monoclinic MnFeGa$_2$F$_{10}$ in C2/m, -3% biaxial strain in the (001) plane by PBE → magnetic moment per atom 0.64 μ_B/atom
monoclinic GeSi$_2$ in Cm by r2SCAN (remark: doubtful: it includes the strain energy of another functional's geometry) → E$_{form}$ 0.01 eV atom⁻¹
AuLi in Pm-3m, on the lattice of AuMg by LDA → density of states within about 0.2 eV of the Fermi energy 0.221 states/eV per atom, ⟨v$_F$⟩ 10.88 10⁵ m/s
cubic ScPt$_3$ in Pm$\bar{3}$m, on the lattice of ScGa3 by PBEsol → bulk modulus B$_0$ 155 GPa
orthorhombic Sn$_3$Ge$_3$N$_8$ in Imm2 by PBEsol → V/N 11.6 Å³/atom
Ba2TiSnO6 in P4/mmm, +1% biaxial strain in the (001) plane by PBEsol → computed lowest direct band-gap energy E$_{dir}$ 2.056 eV
cubic NbC by PBE → V/N 11.4 Å³/atom; vs measured: volume 11.16 Å³/atom (diffraction)
cubic Pr$_3$CdC in Pm$\bar{3}$m by SevenNet-l3i5 (machine-learned potential) → bulk modulus B$_0$ 71 GPa
monoclinic HgPBr in Cm, +0.75% biaxial strain in the (001) plane by LDA → V/N 25.7 Å³/atom
tetragonal RuCo$_2$PtSi$_8$ in P4/mmm by MACE-MPA-0 (machine-learned potential) → G$_{VRH}$ 34.66 GPa, modulus of elasticity (Hill average) 97.19 GPa, single-crystal elastic constant C11 217.1 GPa, single-crystal elastic constant C12 119.9 GPa, single-crystal elastic constant C13 153.9 GPa, single-crystal elastic constant C33 199.2 GPa
orthorhombic CdHg$_2$Zn$_2$S$_5$ in Imm2, +0.75% biaxial strain in the (010) plane by PET-MAD-S 1.6 (machine-learned potential) → total energy per atom referenced to zero strain 0.772 meV atom⁻¹, mean in-plane stress σ$_∥$ (positive = tensile) 0.707 GPa
hexagonal MoReS$_2$Se$_2$ in P$\bar{6}$m2, +3.6% biaxial strain in the (0001) plane by LDA → density of states within about 0.2 eV of the Fermi energy 0.611 states/eV per atom